- Pt6Mn5Al (space group C2/m): HSEsol (remark: not the ground state) computed band gap 0.00 eV
- CrP4V3 (space group Pm), on the lattice of CrMn3P4: HISS computed band gap 0.00 eV
- thiospinel CuRh2S4: SCAN computed band gap 0.00 eV; vs experiment: band gap 0 eV (a metal, no gap)
- As5B6Sb (space group Cm), +2% biaxial strain in the (001) plane: HSE12s computed band gap 1.21 eV
- Mg3Te4Y (space group Cmmm): HSE06 hybrid DFT computed band gap 0.00 eV
- ZrSiS4 (space group I41/amd): HSE06 hybrid DFT computed band gap 2.52 eV
- Al3As2Ga3P4 (space group P3m1): r2SCAN meta-GGA computed band gap 1.76 eV
- AgCu2PTe4 (space group I-42m): PBE0 (remark: doubtful) computed band gap 1.37 eV
- Sn3PbTe4 (space group Pm-3m), at 1.5 GPa: HSE06 hybrid DFT (remark: doubtful: the gap is so narrow that the bands may be crossed or inverted) computed band gap 0.03 eV
- C3H3IO2 (space group Cmce), at 1 GPa: HSE06+D3(BJ) computed band gap 3.51 eV
- AlGa6Zn (space group P4/mmm), at 10 GPa: r2SCAN meta-GGA computed band gap 0.00 eV
- ordered W0.5Mo0.5Co (space group P4/mmm): r2SCAN meta-GGA computed band gap 0.00 eV
- CrFeH (space group Pmma), +0.75% biaxial strain in the (100) plane: rVV10 computed band gap 0.00 eV
- Hg2S7Zn5 (space group R3m): r2SCAN meta-GGA computed band gap 0.75 eV
- AlCu6Ge (space group P4/mmm), on the lattice of Cu6InGe: HSE06 hybrid DFT computed band gap 0.00 eV
- BiCl6V (space group R-3): HSEsol computed band gap 2.41 eV
- AlB2-type B2Nb (space group P6/mmm), +1.2% biaxial strain in the (10-10) plane: r2SCAN meta-GGA computed band gap 0.00 eV; vs experiment: unstrained B2Nb (P6/mmm): band gap 0 eV (a metal, no gap)
- BGa2InP4 (space group P-4m2): DFT (PBEsol) computed band gap 0.31 eV
- AuCuIn2Sb4 (space group P3m1): r2SCAN meta-GGA computed band gap 0.00 eV
- ScGeBiTe4, sheet, +3% biaxial strain in its plane: GW (G₀W₀@PBEsol) computed band gap 1.18 eV
- AlIn6Sb7 (space group R3m): r2SCAN50 computed band gap 2.23 eV
- Al6Co5Pt (space group Cmmm), at 4 GPa: SOGGA computed band gap 0.00 eV
- Cd3GeS3Te (space group Amm2), on the lattice of Cd3SnS3Te: HSE06 hybrid DFT computed band gap 0.60 eV
- Rb2AgYF6 (space group Fm-3m): HSE06 hybrid DFT computed band gap 4.81 eV
- AgOScSe (space group P4/nmm): HSE06 hybrid DFT computed band gap 2.06 eV
- TiCo3B2 (space group P6/mmm): DFT (PBEsol) computed band gap 0.00 eV
- BaF6Os (space group R-3m): DFT-LDA computed band gap 0.00 eV
- TaW3S4Se4 (space group Imm2): rVV10 computed band gap 0.00 eV
- Au3Ti2 (space group Cmcm), on the lattice of Ti2Pd3: HSE06 hybrid DFT computed band gap 0.00 eV
- ordered InAs0.5Sb0.5 (space group Aem2): HSE06 hybrid DFT computed band gap 0.19 eV; vs experiment: InAs0.5Sb0.5 (alloy, zinc blende, F-43m): band gap 0.11 eV (film, 5 K, magneto-infrared transmission)
- Na5NpO6 (space group C2/m), +0.75% biaxial strain in the (100) plane: DD-RSH-CAM computed band gap 5.63 eV
- AlPd2Y (space group P63/mmc): MS-PBEl computed band gap 0.00 eV